First-principles data

Within DFT (PBEsol), IrTiSi in Pnma (pressurized to 10 GPa) is found to have a volume of 13.7 Å³/atom.
Cu2NiTaTi in P4/nmm was studied in PET-OMat-S (machine-learned potential), where its volume equals 13.9 Å³/atom.
AsFI2 in Cm was studied in rev-vdW-DF2, where its volume equals 31.2 Å³/atom.
Within WC, Au2Cu3Pd3 in Cmmm is found to have a volume of 14.2 Å³/atom.
Within WC, RuMg2H6 in Fm-3m is found to have a volume of 7.9 Å³/atom.
Within DFT (r2SCAN), SnGeO4 in Cmmm ((100)-plane biaxial strain: +2.4%) is found to have a volume of 11.1 Å³/atom.
Within DFT (r2SCAN), Sn2Pb5Te7 in Immm (Immm chemical order, 43% hetero-pairs) is found to have a volume of 34.2 Å³/atom.
HgCu2GeSe3Te in Cm (+1.2% [010] uniaxial strain) was studied in PET-MAD-S 1.6 (machine-learned potential), where its volume equals 24.7 Å³/atom.
PtP2O2 in R-3m was studied in rev-vdW-DF2, where its volume equals 15.6 Å³/atom.
Au3PSe4 in Pmn2_1 was studied in OFR2, where its volume equals 23.6 Å³/atom.
PdRhV6 in Pm-3 was studied in MACE-MPA-0 (machine-learned potential), where its volume equals 13.6 Å³/atom.
LiCd2GaS4 in I-42m was studied in DFT (PBEsol), where its volume equals 22.2 Å³/atom.
Within DFT (PBEsol), Ga3AlAg4Te8 in C2 is found to have a volume of 29.8 Å³/atom.
Within r²SCAN+rVV10, InRh2Fe in P4/mmm is found to have a volume of 14.9 Å³/atom.
Measurements on ZnPd (P4/mmm) find a volume of 14.06 Å³/atom (diffraction). Within DFT (LDA), ZnPd in Pmmn is found to have a volume of 13.7 Å³/atom.
TiWSr2O6 in C2/m was studied in SevenNet-l3i5 (machine-learned potential), where its volume equals 13.0 Å³/atom.
Zn2PbSeTe2 in P3m1 was studied in DFT (PBEsol), where its volume equals 30.4 Å³/atom.
RuSrTeO6 in P312 was studied in MACE-MPA-0+D3(BJ) (machine-learned potential), where its volume equals 14.4 Å³/atom.
SnV2HfS8 in P2/m was studied in HSE06+D3(BJ) (remark: doubtful: the cell isn't fully relaxed), where its volume equals 19.3 Å³/atom.
Within DFT (r2SCAN), Al2NiCo3 in Cm ((100)-plane biaxial strain: -0.8%) is found to have a volume of 11.7 Å³/atom.
Within rev-vdW-DF2, W3TaS7Te in P3m1 (-1.5% [11-20] uniaxial strain) is found to have a volume of 18.9 Å³/atom.
Within DFT (r2SCAN), Pd2CoSb8 in P-1 is found to have a volume of 23.6 Å³/atom.
Within r²SCAN+D3(BJ), ZrPt3TeSe7 in P3m1 (pressurized to 1.5 GPa) is found to have a volume of 21.8 Å³/atom.
Cu2CaGeS2Se2 in C2 was studied in MACE-MPA-0 (machine-learned potential), where its volume equals 22.4 Å³/atom.
Within r²SCAN+SOC, Mo5NbN3 in P3m1 is found to have a volume of 12.2 Å³/atom.
Within rVV10, Cr2TiS6 in C2/m (-0.75% [010] uniaxial strain) is found to have a volume of 18.2 Å³/atom.
BaAuZn in Cmcm was studied in DFT (PBEsol), where its volume equals 26.7 Å³/atom.
Pd3CoFe4 in P4/mmm was studied in PET-OMat-S (machine-learned potential), where its volume equals 13.2 Å³/atom.
Cd2Co in Fddd was studied in DFT (r2SCAN), where its volume equals 17.9 Å³/atom.
Ir21B6Sn2 in Fm-3m (pressurized to 5 GPa) was studied in DFT (PBEsol), where its volume equals 12.7 Å³/atom.
Pd7Zr in Fm-3m (pressurized to 3 GPa) was studied in optPBE-vdW, where its volume equals 15.7 Å³/atom.
Within r²SCAN+D3(BJ), SbP5 in Cm is found to have a volume of 20.5 Å³/atom.